Computed values

When LiLaVO₄ [P4/nmm] ((100)-layered antiferromagnetic order) is calculated with HSE, the largest on-site spin moment is 0.742 Bohr magnetons.
We ran AM05 on rock-salt sodium bromide [Fm-3m] and found that its ε∞ (isotropic average) is 2.837, its long-wavelength refractive index n∞ averaged over polarisation directions is 1.684 and its extraordinary minus ordinary refractive index is 0.000. Experiment gives it an electronic permittivity of 2.6 and a refractive index of 1.641 (at 589 nm, 298 K).
We ran LDA on sodium hydrogen sulfide (NaHS) [P2₁/m] (remark: without LO-TO splitting) and found that its top zone-centre optical mode is 2375 cm^-1.
We ran GGA-PBE on Ag₃Cu₃Sn₂ [Pmm2] (shear strain of +3% between the [010] and [001] directions) and found that its calculated energy gap is 0.0 eV.